Calculated properties

Cs2NaTlF6 in Fm-3m | r²SCAN+rVV10 | volume 18 Å^3/atom
Na2PbO3 in C2/m | DFT (r2SCAN) | volume 13 Å^3/atom
Cu3I2Cl in C2/m | HSE06+D3 | volume 24 Å^3/atom
PtBi2 in I4/mmm | DFT-PBE | volume 26 Å^3/atom [experiment: PtBi2 (Pa-3): volume 25.08 Å³/atom (diffraction)]
CoV2O6 in C2/m | r²SCAN+U | volume 26 Å^3/atom [experiment: CoV2O6 (C2): volume 11.12 Å³/atom (diffraction)]
Co2RhCl6 in Pnnm | DFT (r2SCAN) | volume 20 Å^3/atom
lacunar spinel GaV4S8 in R3m | DFT-PBE | volume 18 Å^3/atom [experiment: volume 17.23 Å³/atom (diffraction)]
Ce3MnBi5 in P6_3/mcm | DFT (r2SCAN) | volume 29 Å^3/atom [experiment: volume 28.70 Å³/atom (193 K, diffraction)]